Simulation summary

r2SCAN-L gives intermetallic Ti6Cr7 (R-3m) (remark: doubtful: it includes the strain energy of another functional's geometry) a formation energy from the elements of 0.01 eV per atom. PBEsol predicts that double perovskite Ba2FeMoO6 (Fm-3m) (-2.4% biaxial strain in the (110) plane) has an atomic volume of 12.5 Å³/atom. In the lab, unstrained Ba2FeMoO6 (Fm-3m) shows a volume of 13.13 Å³/atom (diffraction). rVV10 predicts that C28H12F4N4O2S2 (P-1) (remark: without LO-TO splitting) has a highest Γ-point phonon frequency of 3125 cm-1. rVV10 predicts that NiCo2Ir2ZnGa2 (P4mm) (remark: doubtful: it includes the strain energy of another functional's geometry) has a formation energy from the elements of -0.15 eV per atom. PET-OMAD-S (machine-learned potential) gives intermetallic Y2Pt3PdSn2 (P3m1) (on the lattice of Y2Pt3PdGa2) a Voigt–Reuss–Hill shear modulus of 63.01 GPa, a Young's modulus (Voigt–Reuss–Hill average) of 170.2 GPa, an elastic stiffness coefficient c11 of 302.1 GPa, an elastic stiffness coefficient c12 of 197.1 GPa, an elastic stiffness coefficient c13 of 131.5 GPa and an elastic stiffness coefficient c33 of 230.3 GPa. PET-OMat-S (machine-learned potential) predicts that intermetallic Nb4Mo3Co2 (P-3m1) (remark: without LO-TO splitting) has a highest Γ-point phonon frequency of 229 cm-1. MACE-MPA-0 (machine-learned potential) gives Cu2ZnGeS4 (Ama2) a lowest zone-center optical phonon frequency (negative if imaginary) of -33.69 cm-1. MACE-MPA-0 (machine-learned potential) gives intermetallic Co10Au2In3Bi (Pmmm) (remark: without LO-TO splitting) a highest Γ-point phonon frequency of 230 cm-1. r2SCAN predicts that the scandium aluminum nitride Sc4Al3N7 (R3m) has an atomic volume of 10.0 Å³/atom. PBEsol+D3 predicts that Rb2TeCl4Br2 (I4/mmm) has a calculated electronic band gap of 2.25 eV. r2SCAN gives alpha-Sr2CrO4 (spins 120° spiral) an atomic volume of 12.8 Å³/atom. In experiments on Sr2CrO4 (Pna21), the volume is 14.80 Å³/atom (diffraction). PET-OMAD-S (machine-learned potential) gives Pt5ZnP (P4/mmm) (at 2.5 GPa) an atomic volume of 14.6 Å³/atom.